compound  space group  case  functional  remark  result  lab value
Mg2CdZn2O5  I-4m2  Y substituting for Mg, 1 in 10  HSE06 hybrid DFT  -  calculated largest gap near EF 2.453 eV; calculated electronic gap between occupied and empty levels 0.000 eV  -
chalcopyrite CuInS2  I-42d, tetragonal  Hf incorporated on the Cu sublattice, 1/8 substitution  HSE06 hybrid DFT  -  calculated largest gap near EF 0.994 eV; calculated electronic gap between occupied and empty levels 0.000 eV; net μ_spin per cell 1 μ_B; maximum atom-resolved spin moment 0.379 μ_B  undoped CuInS2 (I-42d): band gap = 1.55 eV (bulk)
perovskite CrO3Yb  -  S incorporated on the O sublattice (5-fold site), 1/24 substitution  HSE06 hybrid DFT  4f levels left out; 4f moments left out  calculated largest gap near EF 3.573 eV; calculated electronic gap between occupied and empty levels 3.573 eV; net μ_spin per cell 24 μ_B; maximum atom-resolved spin moment 2.842 μ_B  -
Li4Sr3Si2N6  C2/m  -  HSE06 hybrid DFT  -  calculated largest gap near EF 3.215 eV; calculated electronic gap between occupied and empty levels 3.215 eV  -
CaO6Si2Zn clinopyroxene  -  Sb incorporated on the Si sublattice, 1/8 substitution  vdW-DF  doubtful  calculated largest gap near EF 2.114 eV  -
Ge2Si5Sn3  Imm2, orthorhombic  S incorporated on the Ge sublattice (next to 4 Sn), 1/6 substitution  vdW-DF2  -  calculated largest gap near EF 0.369 eV; calculated electronic gap between occupied and empty levels 0.369 eV  -
CsAu3S2  P-3m1  -  HSE06 hybrid DFT  -  calculated largest gap near EF 3.084 eV; calculated electronic gap between occupied and empty levels 3.084 eV  -
scheelite-type LuVO4  I41/a  Se substituting for O, 12.5% Se  DD-RSH-CAM  -  calculated largest gap near EF 3.525 eV; calculated electronic gap between occupied and empty levels 3.525 eV  undoped LuVO4 (I41/amd): band gap = 3.87 eV (luminescence excitation spectra)
BaLi2SiTe4  I-42m, tetragonal  -  DFT-LDA  -  calculated largest gap near EF 0.667 eV; calculated electronic gap between occupied and empty levels 0.667 eV  -
MgPb2Se4Sn  P-1, triclinic  Br incorporated on the Se sublattice (next to 1 Mg, 3 Pb and 2 Sn), 1/16 substitution  HSE06 hybrid DFT  -  calculated largest gap near EF 0.706 eV; calculated electronic gap between occupied and empty levels 0.000 eV  -
chalcopyrite AlCuS2  -  Sb incorporated on the Cu sublattice, 1/10 substitution  r2SCAN+D3(BJ)-ATM  -  calculated largest gap near EF 1.130 eV; calculated electronic gap between occupied and empty levels 1.130 eV  undoped AlCuS2 (chalcopyrite, I-42d): band gap = 3.5 eV (298 K)
Cd3S2Se4Zn3  Pm, monoclinic  P incorporated on the S sublattice (next to 2 Cd and 2 Zn), 1/4 substitution  HSE06 hybrid DFT  -  calculated largest gap near EF 1.621 eV; calculated electronic gap between occupied and empty levels 0.000 eV  -
tetragonal scheelite BiO4V  -  Pt incorporated on the vanadium sublattice, 1/4 substitution  HSE06 hybrid DFT  -  calculated largest gap near EF 1.372 eV; calculated electronic gap between occupied and empty levels 0.000 eV  -
α-AgGaO2  R-3m  Pb substituting for Ga, 1 in 13  HSE06 hybrid DFT  -  calculated largest gap near EF 1.412 eV; calculated electronic gap between occupied and empty levels 0.000 eV  undoped AgGaO2 (α, R-3m): band gap = 2.4 eV
S2Si  P21/c, monoclinic  Se incorporated on the Si sublattice, 1/12 substitution  HSE06+D3(BJ)  -  calculated largest gap near EF 2.682 eV; calculated electronic gap between occupied and empty levels 2.682 eV  -
Mn2RuC6N6  P-31m  -  HSE06 hybrid DFT  -  calculated largest gap near EF 4.605 eV; calculated electronic gap between occupied and empty levels 4.605 eV; maximum atom-resolved spin moment 4.493 μ_B  -
N2O3Ti2Zr  C2/m, monoclinic  P incorporated on the N sublattice (next to 4 Ti), 1/12 substitution  HSE06 hybrid DFT  -  calculated largest gap near EF 2.395 eV; calculated electronic gap between occupied and empty levels 2.395 eV  -
Hg3MgTe5Zn  Cm, monoclinic  I incorporated on the Te sublattice (site 3 of 5), 1/15 substitution  HSE06 hybrid DFT  -  calculated largest gap near EF 0.358 eV; calculated electronic gap between occupied and empty levels 0.000 eV  -
AuCuF5  C2/c, monoclinic  O incorporated on the F sublattice (next to 1 Au), 1/20 substitution  r2SCAN+D3(BJ)  -  calculated largest gap near EF 0.651 eV; calculated electronic gap between occupied and empty levels 0.651 eV  -
BiNbO4  P-1  Si substituting for O (site 6 of 8), 1 in 16  GGA-PBEsol  doubtful  calculated largest gap near EF 0.993 eV  BiNbO4 (P-1): optical gap = 3.36 eV (at an unstated temperature, by diffuse reflectance, on a polycrystal)
FeO5Ti2  P-1, triclinic  F incorporated on the O sublattice (next to 2 Fe and 2 Ti), 1/20 substitution  r2SCAN meta-GGA  -  calculated largest gap near EF 1.131 eV; calculated electronic gap between occupied and empty levels 0.271 eV  -
Rb3S2Se2Ta  Fmm2, orthorhombic  neutral Se vacancy defect, 32-atom host supercell  DD-r2SCANH  doubtful  calculated largest gap near EF 2.398 eV  -
AlCuSSe  I212121, orthorhombic  P incorporated on the S sublattice, 1/8 substitution  HISS  -  calculated largest gap near EF 1.941 eV; calculated electronic gap between occupied and empty levels 1.251 eV; net μ_spin per cell 1 μ_B; maximum atom-resolved spin moment 0.272 μ_B  -
CeLi2N2  P-3m1, trigonal  -  DD-r2SCANH  -  calculated largest gap near EF 2.509 eV; calculated electronic gap between occupied and empty levels 2.509 eV  -